| compound | space group | system | theory | remark | result | experimental value |
|---|---|---|---|---|---|---|
| cubic BAs(110)/cubic Y3Al5O12(110) | - | - | r2SCAN+rVV10 with HSE06 band edges | - | valence offset (film less substrate) 3.28 eV; conduction offset (film less substrate) -1.21 eV | - |
| cubic Ca(110)/cubic LiBr(110), coincidence cell 3 | - | - | r2SCAN+rVV10 | this method failed a lab check: work of separation | work of separation 0.701 J/m² | - |
| I4/mmm Ca2ZnN2(001) on P42/mnm SnO2(100) | - | - | r2SCAN+rVV10 with HSE06 band edges | - | valence offset (film less substrate) 3.24 eV; conduction offset (film less substrate) 1.99 eV | - |
| tetragonal Nb5Se4(110)/cubic CaF2(111), coincidence cell 2 | - | - | r2SCAN+rVV10 | - | shortest distance across 2.15 Å; interface dipole 1.02 eV | - |
| KTaO3/AgNbO3 on SrTiO3(001) | - | - | a dielectric-dependent hybrid+SOC | this method failed a lab check: barrier for electrons | electron barrier from the first layer into the second -0.572 eV | - |
| cubic CsBr(110)/monoclinic As2Se3(010) | - | - | r2SCAN+rVV10 | - | work of separation 0.300 J/m²; shortest distance across 3.35 Å; interface dipole -0.404 eV | - |
| CsCl-type TiFe | - | - | r2SCAN | - | volume 12.7 Å³ per atom | volume 13.18 Å³/atom (diffraction) |
| rhombohedral NaHoS2(10-14)/monoclinic ZrS3(001) | - | - | r2SCAN+rVV10 | - | work of separation 0.338 J/m²; shortest distance across 3.16 Å; interface dipole 0.213 eV | - |
| R3c ZnSnO3(11-20) on P42/mnm MgH2(100) | - | - | r2SCAN+rVV10 with HSE06 band edges | - | valence offset (film less substrate) -0.225 eV; conduction offset (film less substrate) -1.96 eV | - |
| Nb2GaC MAX phase | P63/mmc | reaction: uptake_O2 | the RPA on a reaction (on r2SCAN's orbitals) | - | energy given off on taking up O2 by the RPA 7.23 eV per molecule | - |
| fcc Rh(111)/tetragonal Zr2Ni(110) | - | - | r2SCAN+rVV10 | - | work of separation 5.85 J/m²; shortest distance across 2.53 Å; contact potential 1.78 eV | - |
| zinc-blende ZnTe(110)/cubic BaSnO3(100) | - | - | r2SCAN+rVV10 | - | work of separation 0.720 J/m²; shortest distance across 2.01 Å; interface dipole 0.978 eV | - |
| cubic GaSb(110)/cubic SrTiO3(110), coincidence cell 2 | - | - | r2SCAN+rVV10 | - | work of separation 0.600 J/m²; shortest distance across 1.88 Å; interface dipole 0.314 eV | - |
| C2/m NbAs2(001) on Ia-3 Mg3P2(110) | - | - | r2SCAN+rVV10 | - | shortest distance across 2.44 Å; interface dipole 0.0523 eV | - |
| perovskite LaRhO3(001)/tetragonal AlInP2(112) [zincblende (110)], coincidence cell 2 | - | - | r2SCAN+rVV10 with HSE06 band edges | - | valence offset (film less substrate) -0.588 eV; conduction offset (film less substrate) -0.629 eV | - |
| Pt3Co deposited on SiO2 | - | - | r2SCAN with HSE06 band edges | a learned potential made the glass; doubtful | hole barrier 4.16 eV | - |
| orthorhombic YGe3(010)/cementite-type Cr3C(010) | - | - | r2SCAN+rVV10 | - | work of separation 4.67 J/m²; shortest distance across 2.35 Å; contact potential 0.167 eV | - |
| Pd in contact with ZnTe(110) | - | - | r2SCAN with HSE06 band edges | this method failed a lab check: a barrier's change between two contacts on one III–V crystal; this method failed a lab check: a barrier's change between two nitrides or other such compounds on Si or Ge | electron barrier 1.28 eV; hole barrier 0.683 eV | - |
| monolayer PdSe2 on Zn(0001) | - | - | r2SCAN+rVV10 with HSE06 band edges | this method failed a lab check: a barrier's change between two contacts, against spectra | electron barrier 0.756 eV; hole barrier 1.49 eV | - |
| monoclinic Hf2Te(100)/monoclinic MoO2(10-1) | - | - | r2SCAN+rVV10 | - | work of separation 2.45 J/m²; shortest distance across 2.01 Å; contact potential -0.687 eV | - |
| bcc V(110)/orthorhombic ZnSiN2(100) | - | - | r2SCAN+rVV10 | this method failed a lab check: work of separation | work of separation 3.52 J/m² | - |
| Fm-3m Al(100) on P4/mbm KAlF4(001) | - | - | r2SCAN+rVV10 | this method failed a lab check: work of separation | work of separation 0.147 J/m² | - |
| tetragonal SrHBr(001)/tetragonal SnO2(100) | - | - | r2SCAN+rVV10 with HSE06 band edges | - | valence offset (film less substrate) 2.01 eV; conduction offset (film less substrate) 3.93 eV | - |
| monoclinic MgGeO3(110)/cubic SrO(100) | - | - | r2SCAN+rVV10 | - | work of separation 0.707 J/m²; shortest distance across 2.03 Å; interface dipole 1.76 eV | - |